Experiment gives Li3TaO4 (C2/c) a volume of 9.43 Å³/atom (293 K, diffraction). r²SCAN predicts that lithium orthotantalate (Li$_{3}$TaO$_{4}$) (space group I4/mmm) has a volume per atom of 8.9 Å³/atom.
r²SCAN predicts that La2TiRh3P4 (space group P-4m2) has a volume per atom of 17.5 Å³/atom.